Calculated properties

Formula; Method; Calculated E_g [eV]; measured
orthorhombic perovskite strontium metaplumbate; HSE; 1.41; band gap = 1.76 eV (optical)